We ran B3LYP on wurtzite aluminum nitride in P6_3mc (remark: without LO-TO splitting) and found that its highest-frequency Γ mode without LO–TO splitting is 744 cm-1. In experiments on AlN (F-43m), the highest zone-centre phonon is 646 cm⁻¹ (film, infrared spectroscopic ellipsometry). When gaspéite (nickel(II) carbonate) is calculated with r2SCAN+rVV10, the mean atomic volume is 8.8 Å³/atom. Experimentally, NiCO3 (R-3c) has a volume of 9.05 Å³/atom (diffraction).